First-principles data

According to r2SCAN+rVV10, Fm-3m Na2O(111) on P-3m1 MgBr2(0001) has an interfacial work of separation of 0.205 J/m^2, a d_min (film–substrate) of 3.39 angstrom and an interface dipole of -0.0263 eV.

Measurements on BaCd2P2 (P-3m1) find a band gap of 1.46 eV (powder, photoluminescence). According to HSE06, trigonal BaCd2P2 (barium cadmium phosphide) in P-3m1, trigonal has a computed smallest direct band-gap energy Eg,dir of 1.54 eV and a computed SOC-corrected band gap of 1.51 eV.

At the r2SCAN+rVV10 level, LaGa2(0001) (P6/mmm)/BaF2(111) (Fm-3m), coincidence cell 2 (remark: this method failed a lab check: work of separation) shows an interfacial work of separation of 0.477 J/m^2.

According to r2SCAN, Ba3ThN2Br in R3m (partner: Mg(0001)) has a r2SCAN work of adhesion to Mg(0001) of 1.31 J/m^2.

According to r2SCAN+rVV10, Mo(110) (Im-3m)/Ga3PO7(11-20) (R3m) has a d_min (film–substrate) of 2.12 angstrom.

At the r2SCAN+rVV10 with HSE06 band edges level, GdNbO4(110) (C2/c)/Ca4P2O(001) (I4/mmm) (remark: 4f levels left out) shows a valence-band offset (GdNbO4 minus Ca4P2O) of -3.79 eV and a conduction-band offset (GdNbO4 minus Ca4P2O) of -0.637 eV.

At the r2SCAN+rVV10 with HSE06 band edges level, LaOBr(001) (P4/nmm)/Cu2O(110) (Pn-3m) shows a valence-band offset (LaOBr minus Cu2O) of -3.65 eV and a conduction-band offset (LaOBr minus Cu2O) of -0.582 eV.

At the r2SCAN+rVV10 with HSE06 band edges level, NaCl(100) (Fm-3m)/TeO2(100) (P41212) shows a valence-band offset (NaCl minus TeO2) of -0.496 eV and a conduction-band offset (NaCl minus TeO2) of 2.06 eV.

According to HSE06 + spin-orbit coupling, the InxGa1−xAs (x = 0.5625)/Al0.125Ga0.875As0.375Sb0.625 heterojunction on a (001) InP substrate has a conduction-band offset (Al0.125Ga0.875As0.375Sb0.625 minus In0.5625Ga0.4375As) of 0.693 eV, a valence-band offset (In0.5625Ga0.4375As minus Al0.125Ga0.875As0.375Sb0.625) of -0.465 eV, a computed Eg(In0.5625Ga0.4375As) of 0.601 eV and a computed Eg(Al0.125Ga0.875As0.375Sb0.625) of 0.828 eV.

According to r2SCAN, the (20-1) face of monoclinic Ta2N3F in P21, monoclinic has a surface energy of 1.1 J/m^2.

At the a dielectric-dependent hybrid + spin-orbit coupling level, the PbTiO3/NaSbO3 heterojunction on a (001) LSAT substrate (remark: this method failed a lab check: barrier for electrons) shows a conduction-band offset (NaSbO3 minus PbTiO3) of -0.875 eV.

According to r2SCAN with hybrid band edges, amorphous Si0.9P0.1O2.05 on GaN (remark: a learned potential made the glass) has a valence-edge offset (barrier for holes from GaN into Si0.9P0.1O2.05) of 2.55 eV.

At the r2SCAN+rVV10 with HSE06 band edges level, PbI2(0001) (P63mc) [4H polytype]/CsCl(110) (Pm-3m) shows a valence-band offset (PbI2 minus CsCl) of 0.123 eV and a conduction-band offset (PbI2 minus CsCl) of -4.27 eV.

Experiment gives In on ZnS a Schottky barrier for electrons of 1.5 eV (300 K). According to r2SCAN with HSE06 band edges, In on ZnS(110) (remark: this method failed a lab check: a barrier's change between two contacts on one III–V crystal; this method failed a lab check: a barrier's change between two nitrides or other such compounds on Si or Ge) has a ΦBn of 1.28 eV and a ΦBp of 2.08 eV.

At the r2SCAN+rVV10 level, P63mc CdBr2(0001) [4H polytype] on I41/amd Mg2NF(001) shows an interfacial work of separation of 0.265 J/m^2, a d_min (film–substrate) of 2.91 angstrom and an interface dipole of 0.0862 eV.

According to r2SCAN+rVV10, Fm-3m ZrN(100) on P-3m1 Sb2Te(0001) has an interfacial work of separation of 0.954 J/m^2, a d_min (film–substrate) of 3.01 angstrom and a Φ(ZrN) − Φ(Sb2Te) of -2.13 eV.